Simulation summary

crystal; space group; system; experimental value; method; result
V3TiN4(210); Pm-3m, #221; outermost layer TiVN2, subsurface V2N2; -; r²SCAN; WF 3.20 eV
zinc-blende ZnS; F-43m; (110) surface, ending in ZnS over ZnS, from the bulk band edges; electron affinity 3.8 eV ((110) face, photoemission ionisation energy minus band gap); r²SCAN; electron affinity (EA) 3.61 eV